How well do first-principles methods describe C6H5O4N3 (P-1)?

Volume
- calculated, r2SCAN+rVV10: 9.66 Å³/atom
- experiment: 10.06 Å³/atom (85 K, diffraction)